Simulation summary

formula & method & V/N [Å3/atom] & experiment \\
\hline
nickel & DFT-PBEsol & 10.4 & volume 10.94 Å³/atom (diffraction) \\